Calculated properties

orthorhombic lanthanum scandate (Pnma, #62)
functional: MACE-MPA-0 (machine-learned potential)
formation energy: -3.7 eV per atom

LuAl3O6 (R3)
functional: DFT (PBEsol)
bulk modulus: 201 GPa

In2MnF4 (I4/mmm, #139)
functional: CHGNet 0.3.0 (machine-learned potential)
lowest optical phonon at the zone centre (negative if imaginary): 27.47 cm⁻¹

LiNi (Pm-3m, #221)
functional: DFT (PBE)
volume: 11 Å³ per atom

Cs2ScInI6 (Fm-3m, #225)
functional: DFT (PBE)
volume: 49 Å³ per atom

CdMgSSe (P3m1)
functional: DFT (PBE)
lattice constant a: 4.227 Å
lattice constant c: 6.832 Å
density: 3.891 g/cm³
mean distance to the nearest neighbour: 2.523 Å
shortest distance from Mg to its first shell of neighbours: 2.464 Å
longest distance from Mg to its first shell of neighbours: 2.583 Å

Al2NP (R3m), +2% biaxial strain in the (0001) plane
functional: PET-OMat-S+D3(BJ) (machine-learned potential)
lowest optical phonon at the zone centre (negative if imaginary): 141.7 cm⁻¹

K2LiV3F12 (R-3m, #166)
functional: r2SCAN meta-GGA
net magnetic moment: 0.3 μB per atom

CaCdAsCl (P-6m2, #187)
functional: HSEsol
theoretical smallest direct gap: 0.699 eV

LiNbO3-type manganese metastannate, -3% biaxial strain in the (0001) plane
functional: DFT (PBEsol)
largest spin moment on one atom: 4.273 μB
energy relative to the unstrained cell: 20.53 meV/atom
mean in-plane stress, positive in tension: -9.080 GPa

indium(III) nitride, -1.5% uniaxial strain along [0001]
functional: DFT (PBE)
energy relative to the unstrained cell: 1.835 meV/atom
uniaxial stress, positive in tension: -2.390 GPa

niobium disulphide, two-dimensional crystal, +6% biaxial strain in its plane
functional: revPBE
density of states within about 0.2 eV of the Fermi level: 1.101 states/eV per atom
energy relative to the unstrained cell: 89.61 meV/atom
mean in-plane stress, positive in tension: 6.550 N/m

CuGaCr4S8 (F-43m, #216)
functional: DFT (PBEsol)
remark: doubtful: it includes the strain energy of another functional's geometry
formation energy: -0.7 eV per atom

B3V3N8 (P-6, #174)
functional: DFT (PBEsol)
lattice constant a: 7.429 Å
lattice constant c: 2.803 Å
density: 3.684 g/cm³
mean distance to the nearest neighbour: 1.631 Å

Tl2BiSbTe4 (C2/m, #12)
functional: PET-MAD-S 1.6 (machine-learned potential)
bulk modulus: 28 GPa

39R-SiC (R3m), +0.75% uniaxial strain along [0001]
functional: DFT (PBEsol)
volume: 10 Å³ per atom
lab value: unstrained SiC (P3m1): volume = 10.34 Å³/atom (diffraction)